Simulation summary

r²SCAN+D3(BJ) run on 2H-WSSe (P63mc), sheet, 1 layer finished: theoretical band gap = 1.84 eV; vs observed: WSSe (P3m1): optical gap 1.89 eV (film, 1 layer, 4 K, reflectance contrast and photoluminescence)
PBE+D3(BJ) run on monoclinic Au₄N₃BrCl₂ (C2) (remark: doubtful: it includes the strain energy of another functional's geometry) finished: formation energy = 0.79 eV per atom
GGA-PBE run on orthorhombic TaPb₂ScO₆ (Amm2), substitutional Bi impurity at the Pb site (BiPb), 1 in 6 finished: theoretical widest gap near the Fermi level = 2.335 eV, theoretical gap between filled and empty levels = 0.000 eV
GGA-PBEsol run on chalcopyrite-type SnZnP₂, substitutional In impurity at the Sn site (InSn), 1 in 8 finished: substitution energy = 0.35 eV